crystal & space group & case & functional & result & measured \\
\hline
monoclinic ordered Sn$_{0.5}$Ge$_{0.5}$C & Cm & - & rev-vdW-DF2 & theoretical lowest direct bandgap 2.192 eV & - \\
WC-type NbN & P-6m2 & at 3 GPa & DFT-PBE & volume per atom 10.8 Å3/atom & NbN (P-6m2) at ambient pressure: volume = 10.44 Å³/atom (diffraction) \\
ZrVCoSi2 & I-4m2 & - & SevenNet-0 (machine-learned potential) & volume per atom 14.6 Å3/atom & - \\
tetragonal ordered Mg$_{0.8}$Cd$_{0.2}$O & I4/mmm & on the lattice of Mg4ZnO5 & DFT-PBEsol & theoretical energy gap 1.61 eV & - \\